Calculated properties

Formula; Space group; System; measured; Functional; Remark; Result
MgLaCr5; Pnma; -; -; DFT (PBE); -; energy of formation 0.42 eV/atom
GeSi3; P3m1, no. 156; +1.2% isotropic strain within the (0001) plane; -; Tersoff (force field); -; volume 21.0 Å³/atom
W4Mo3; Fmmm; +1% biaxial strain in the (001) plane, other dimensions held; -; DFT (PBEsol); -; "density of states within about 0.2 eV of the Fermi level 0.536 states/eV per atom; energy relative to the unstrained cell 6.346 meV/atom; mean in-plane stress, positive in tension 6.681 GPa"
SnBiSbTe4; -; free-standing 2D crystal; -; r2SCAN meta-GGA; doubtful; ionization energy 5.19 eV
HfZrTi2Si8; Amm2, no. 38; -; -; AM05; doubtful: it includes the strain energy of another functional's geometry; energy of formation -0.72 eV/atom
Ti3Ga; P4/mmm; -; -; revPBE; -; "density of states within about 0.2 eV of the Fermi level 1.355 states/eV per atom; mean Fermi velocity 2.515 10⁵ m/s"
2H-tungsten(IV) selenide; P63/mmc, no. 194; -; band gap 1.2 eV (2H, bulk, indirect); GW (G₀W₀@LDA); -; calculated band gap 1.33 eV
CaAgAs; P63/mmc; on the lattice of CaAuAs; -; DFT (PBEsol); -; lowest optical phonon at the zone centre (negative if imaginary) -36.80 cm⁻¹
NaBiO2; P4mm, no. 99; -; -; HSE06@PBE; -; calculated band gap 1.99 eV
W3Mo5N8; P3m1, no. 156; -; -; DFT (PBEsol); -; volume 9.9 Å³/atom
rhombohedral CsGeBr3; R3m; +1.5% shear strain between [0001] and [11-20]; -; PET-MAD-S 1.6 (machine-learned potential); -; "energy relative to the unstrained cell 0.248 meV/atom; shear stress 0.136 GPa"
MgReN2; P63/mmc, no. 194; -; -; PET-MAD-S 1.6 (machine-learned potential); -; bulk modulus 216 GPa
GeHf2N4; P21/m; -; -; DFT (PBEsol); doubtful; hole mass (harmonic mean over directions) 1.292 m_e
Sn2Ge2Se3Te; Pm, no. 6; -0.8% uniaxial deformation along [010]; -; GW (G₀W₀@PBE); -; calculated band gap 0.50 eV
Pb2CGe; P3m1; -; -; DFT (PBEsol); -; "density 8.439 g/cm³; mean distance to the nearest neighbour 2.416 Å; lattice constant a 4.022 Å; lattice constant c 7.011 Å; mean distance from the Pb site to its first shell of neighbours 2.381 Å"
Ir (iridium); -; -; bulk modulus 360 GPa (fcc); GFN1-xTB (tight binding); -; bulk modulus 212 GPa
LaNiGa2; Cmmm, no. 65; +2.25% isotropic strain within the (001) plane; -; DFT (PBE); -; density of states within about 0.2 eV of the Fermi level 0.671 states/eV per atom
Sc2CS; P3m1, no. 156; -; -; DFT (PBEsol); -; energy of formation -0.88 eV/atom
Al7PAs5Sb; Cm, no. 8; in the Ga7PAs5Sb lattice; -; HSE03; -; calculated smallest direct gap 1.330 eV
layered Li2MnO3; C2/m, no. 12; -0.8% uniaxial deformation along [010]; -; PBE+U; doubtful; mean electron mass 3.20 m_e
MnNiAs; P-62m; at 6 GPa; -; r2SCAN meta-GGA; -; "density of states within about 0.2 eV of the Fermi level 0.527 states/eV per atom; spin polarisation near the Fermi level -15.56 %; largest spin moment on one atom 3.480 μB"
PbSnO3 (lead metastannate); Pm-3m, no. 221; external pressure of 10 GPa; PbSnO3 (Fd-3m) at ambient pressure: band gap 2.8 eV (powder, UV-vis diffuse reflectance); RPBE; -; calculated band gap 1.09 eV
Mn2Ge2Se3Te; Pm; -0.8% uniaxial strain along [100]; -; rev-vdW-DF2; -; "lattice constant a 3.956 Å; lattice constant b 3.961 Å; lattice constant c 11.28 Å; density 5.822 g/cm³; mean distance to the nearest neighbour 2.682 Å; shortest distance from Se to its first shell of neighbours 2.627 Å"
VCl3 (vanadium trichloride); -; free-standing 2D crystal, +2.4% in-plane biaxial strain; -; BLYP; -; "density of states within about 0.2 eV of the Fermi level 0.654 states/eV per atom; spin polarisation near the Fermi level 100 %; largest spin moment on one atom 2.071 μB; energy relative to the unstrained cell 6.188 meV/atom; mean in-plane stress, positive in tension 0.971 N/m"